DFT results

With BEEF-vdW, we obtain for NaCrSi2O6 (C2/c) a second-order elastic constant C33 of 272 GPa, a second-order elastic constant C44 of 66.5 GPa and a second-order elastic constant C66 of 90.7 GPa.

Calculations on rock-salt CeS with PBE+D3 yield a second-order elastic constant C33 of 265 GPa, a second-order elastic constant C44 of 29.0 GPa and a second-order elastic constant C66 of 29.0 GPa.

Calculations on skutterudite CeOs4P12 with revPBE+D3 yield a second-order elastic constant C33 of 378 GPa, a second-order elastic constant C44 of 125 GPa and a second-order elastic constant C66 of 125 GPa.

With B3LYP, we obtain for YAlO3 (Pnma, #62) a second-order elastic constant C33 of 376 GPa, a second-order elastic constant C44 of 141 GPa and a second-order elastic constant C66 of 165 GPa.

With vdW-DF3-opt2, we obtain for zinc-blende BeTe a second-order elastic constant C33 of 98.1 GPa, a second-order elastic constant C44 of 50.3 GPa and a second-order elastic constant C66 of 50.3 GPa.

Calculations on inyoite (CaB3O3(OH)5·4H2O) with LDA yield a second-order elastic constant C33 of 79.3 GPa, a second-order elastic constant C44 of 30.5 GPa and a second-order elastic constant C66 of 22.6 GPa.

With vdW-DF-cx, we obtain for TiBe12 (I4/mmm, #139) a second-order elastic constant C33 of 284 GPa, a second-order elastic constant C44 of 126 GPa and a second-order elastic constant C66 of 114 GPa.

With PBE, we obtain for α-Sn (Fd-3m, #227) a second-order elastic constant C33 of 55.2 GPa, a second-order elastic constant C44 of 26.1 GPa and a second-order elastic constant C66 of 26.1 GPa. As measured, Sn (Fd-3m) has a C44 of 36.2 GPa (gray tin).

Calculations on rock-salt PbTe (Fm-3m, #225) with RPBE yield a second-order elastic constant C33 of 90.1 GPa, a second-order elastic constant C44 of 13.7 GPa and a second-order elastic constant C66 of 13.7 GPa. Experimentally, it has a C44 of 13.2 GPa (300 K).

With r2SCAN, we obtain for rock-salt EuSe (Fm-3m) a second-order elastic constant C33 of 121 GPa, a second-order elastic constant C44 of 24.3 GPa and a second-order elastic constant C66 of 24.3 GPa. In the lab, it shows a C44 of 22.8 GPa (NaCl type, single crystal).

Calculations on dwornikite (NiSO4·H2O) with r2SCANh yield a second-order elastic constant C33 of 101 GPa, a second-order elastic constant C44 of 36.6 GPa and a second-order elastic constant C66 of 27.3 GPa.

Calculations on wurtzite BeO (P6_3mc, #186) with BLYP yield a second-order elastic constant C33 of 458 GPa, a second-order elastic constant C44 of 141 GPa and a second-order elastic constant C66 of 160 GPa. When it is measured, the C33 is 494 GPa (bromellite), the C44 is 153 GPa (bromellite, 298 K) and the C66 is 167 GPa (hexagonal).